First-principles data

| formula | space group | case | theory | remark | result | experimental value |
|---|---|---|---|---|---|---|
| KGaSe2 | I-42d | - | PET-OMAD-S (machine-learned potential) | without LO-TO splitting | highest zone-center phonon 249 cm⁻¹ | - |
| Ba3SiF2 | Immm | - | HSE06 | - | computed band gap 0.0 eV | - |
| In2SSe2 | Immm | - | PET-OMat-S (machine-learned potential) | without LO-TO splitting | highest zone-center phonon 216 cm⁻¹ | - |
| Ni5Cu | P-6m2 | +1.5% biaxial strain in the (0001) plane | HSE06 | - | computed band gap 0.0 eV | - |
| ZnSiPSb | Cc | on the lattice of ZnSiPAs | PBEsol | - | transverse speed of sound in a polycrystal 2.899 km/s; elastic Debye temperature 356.9 K | - |
| TiSn3SSe7 | P3m1 | - | PET-MAD-S 1.6+D3(BJ) (machine-learned potential) | - | bulk modulus 37 GPa | - |
| TaSeS | P-3m1 | - | r2SCAN+D3(BJ) | - | density 7.788 g/cm³; mean distance to the nearest neighbour 2.519 Å; lattice constant a 3.426 Å; lattice constant c 24.50 Å; mean distance from the Ta site to its 6 nearest neighbours 2.529 Å | - |
| L12 Fe3Ge | - | +1% (001) biaxial strain | TPSS | - | density of states within about 0.2 eV of the Fermi level 0.771 states/eV per atom; mean Fermi velocity 2.793 10⁵ m/s; spin polarisation near the Fermi level -21.56 %; largest spin moment on one atom 2.310 μB | unstrained Fe3Ge (Pm-3m): ordered moment 2.2 μB (for Fe, magnetization and Mossbauer spectroscopy) |
| LiIn2Te3I | Cm | - | HSE12s | - | computed smallest direct gap 1.982 eV | - |
| Co2CrGaO6 | R3 | +0.8% biaxial strain in the (0001) plane | HSE06 | - | largest spin moment on one atom 2.826 μB; median energy of the optical transitions 4.715 eV | - |
| Ga2AlB2P5 | R3m | R3m site ordering, fraction of unlike pairs = 29% | PET-OMAD-S (machine-learned potential) | - | volume 17 Å³ per atom | - |
| Mg2YSbO6 | R3 | shear strain of +1.2% between the [0001] and [1-100] directions | TASK | doubtful | hole mass (harmonic mean over directions) 4.358 m_e | - |
| SrLaZn2Si2 | Pmma | - | SevenNet-l3i5 (machine-learned potential) | - | formation energy -0.6 eV per atom | - |
| wurtzite ZnSe | - | uniaxially strained by -1.5% along [11-20] | HSE06 | - | computed band gap 2.3 eV | unstrained ZnSe (wurtzite, P63mc): band gap 2.8 eV |
| NbCoGe | Pnma | uniaxially strained by +0.75% along [001] | vdW-DF2 | - | density of states within about 0.4 eV of the Fermi level 0.627 states/eV per atom | - |
| Bi4As2Te3 | P-3m1 | - | HISS | - | computed band gap 0.6 eV | - |
| Hf3Zr2NbN6 | P3m1 | - | r2SCAN | - | formation energy -1.8 eV per atom | - |
| Y2Au2ZnHg2 | P1 | - | HSE06 | - | computed band gap 0.0 eV | - |
| TaTi | P4/nmm | +1.5% (100) biaxial strain | SevenNet-l3i5 (machine-learned potential) | - | volume 18 Å³ per atom | - |
| Co4RhNiAl6 | Imm2 | - | HSE06 | - | density of states within about 0.4 eV of the Fermi level 0.271 states/eV per atom; spin polarisation near the Fermi level 9.59 %; largest spin moment on one atom 1.242 μB | - |
| Co2WSi3 | P-4m2 | -0.8% (001) biaxial strain | HSE06 | - | lattice constant a 3.801 Å; lattice constant c 5.428 Å; density 8.170 g/cm³; mean distance to the nearest neighbour 2.334 Å; shortest distance from Si to its first shell of neighbours 2.330 Å; longest distance from Si to its first shell of neighbours 2.341 Å | - |
| Mo3RhPt2 | P3m1 | - | HISS | - | computed band gap 0.0 eV | - |
| LiSbF6 | Fm-3m | - | HSE06 | - | computed band gap 6.9 eV | - |
| PdCN2 | P63/mmc | - | r2SCAN | doubtful: a missing or small moment may come from starting with too little spin, or none | density of states within about 0.4 eV of the Fermi level 0.327 states/eV per atom | - |
| VNi3Se4 | P-42m | +1% (001) biaxial strain | r2SCAN | - | density of states within about 0.2 eV of the Fermi level 1.030 states/eV per atom; energy relative to the unstrained cell 0.907 meV/atom; mean in-plane stress, positive in tension 0.745 GPa | - |
| Mn2Ir3Ge | P63/mmc | - | PBEsol+SOC | not the ground state | magnetic moment 1.4 μB per atom | - |
| HoSI | Pmmn | - | rev-vdW-DF2 | - | lattice constant a 4.195 Å; lattice constant b 5.353 Å; lattice constant c 8.878 Å; density 5.395 g/cm³; mean distance to the nearest neighbour 2.816 Å | a = 4.151 Å (single crystal, single-crystal X-ray diffraction, on the paper's own axes) |
| Ti4O4TeS3 | I4mm | lattice parameters set to Zr4O4TeS3 values | r2SCAN+D3(BJ) | - | onset of strong absorption (10 per μm) 1.125 eV; reflectance at 589 nm 40.38 %; refractive index at 589 nm 3.800; extinction coefficient at 589 nm 1.567; refractive index at 193 nm 1.331; extinction coefficient at 193 nm 1.071 | - |
| Ti2Cr2CN3 | Cmm2 | - | SCAN+rVV10 | - | density of states within about 0.4 eV of the Fermi level 0.259 states/eV per atom; largest spin moment on one atom 2.507 μB | - |
| Ca2YS3 | P-3m1 | - | MACE-MPA-0 (machine-learned potential) | - | lowest optical phonon at the zone centre (negative if imaginary) 105.0 cm⁻¹ | - |
| Fe2NiPd | P4/nmm | - | LDA | - | volume 12 Å³ per atom | - |
| RbKZnTe | F-43m | - | PBEsol | - | formation energy -0.5 eV per atom | - |